Compound; Space group; System; measured; Functional; Remark; Result
ScSb3Se2Te4; #8; Te_Sb^× defect (site 2 of 3), calculated in a cell of 30 atoms; -; HSE06; -; "computed max. energy gap near EF 0.386 eV; computed electronic gap between occupied and empty levels 0.000 eV; total spin moment per cell 1 Bohr magnetons; largest on-site spin moment 0.163 Bohr magnetons"
VNbN2; Cmc21; (110) surface, 3.9 Å film; -; r2SCAN+SOC; doubtful: it includes the strain energy of another functional's geometry; surface energy per unit area 2.9 J/m²
Cd2SSe; #156; -; -; PBE; -; enthalpy of formation -0.6 eV per atom
GeSiO4; #109; -; -; PBEsol; -; enthalpy of formation -2.2 eV per atom
C15b SnCu4Mg; -; V_Mg^× defect, 24-atom supercell, referenced to the pure elements; -; WC; doubtful: it includes the strain energy of another functional's geometry; energy of formation 2.2 eV
AgNi2MgGe2; #31; (1 0 0) surface plane, thickness t = 8.1 Å; -; PBE; -; "mean distance to the closest neighbouring atom 2.471 Å; z_max − z_min of the slab's atomic positions 6.578 Å; minimum atomic pair distance r_min 2.304 Å"
yttrium monoaluminate; #155; -; "YAlO3 (Pnma): longitudinal speed of sound 8.13 km/s (at room temperature, from the elastic moduli and density); YAlO3 (perovskite structure, Pnma): transverse speed of sound 4.57 km/s (polycrystal)"; PBE; -; "elastic stiffness constant C44 69.03 GPa; highest Gamma-point phonon wavenumber of the calculated cell 679.5 cm⁻¹; νH 0.312; longitudinal wave speed cL in a polycrystal 7.594 km s⁻¹; transverse acoustic velocity vT in polycrystalline form 3.972 km s⁻¹; θD from elastic constants 583.8 K"
ZnMgTe2; #160; -; -; PBEsol; -; enthalpy of formation -0.6 eV per atom
SiGe; #160; (11-20) surface plane, d_slab = 13.9 Å, hydrogen termination; Si0.5Ge0.5 (alloy, amorphous): optical gap 1.45 eV (film, hydrogenated a-Si,Ge:H, about 50 at.% Ge, glow discharge, Tauc plot); HSE06@PBE; -; computed energy band gap 1.4 eV
TaWGe2Si2; Amm2; -; -; PBEsol; -; N(E) within ~0.2 eV of EF 0.258 states/eV per atom
SnRbCsBr6; #216; -; -; LDA; -; mean atomic volume 32 A^3/atom
MoWTaP3; #156; -; -; PBEsol; -; lowest optical phonon frequency at Γ (imaginary shown as negative) 127.5 cm⁻¹
GeSi5; #44; (0 1 0) surface plane, d_slab = 17.4 Å, hydrogen termination; -; r2SCAN; doubtful: it includes the strain energy of another functional's geometry; surface energy referenced to the bulk and molecular H2 0.150 J/m²
Sb2SSeTe; #11; 2D slab, 2L; -; PBE+D3(BJ); -; EA 4.6 eV
In2Sc5N7; #12; O_N defect (next to 6 Sc), on 1 of 14 sublattice sites; -; PBE; -; "lattice parameter a 10.65 Å; unit-cell parameter b 3.239 Å; unit-cell edge length c 9.709 Å; average nearest-neighbor distance at the 6-coordinate dopant site 2.312 Å; change in average atomic volume -0.169 %"
rhombohedral antimony tritelluride; #166; -; volume 31.97 Å³/atom (302 K, diffraction); PET-OMat-S+D3(BJ) (machine-learned potential); -; mean atomic volume 32 A^3/atom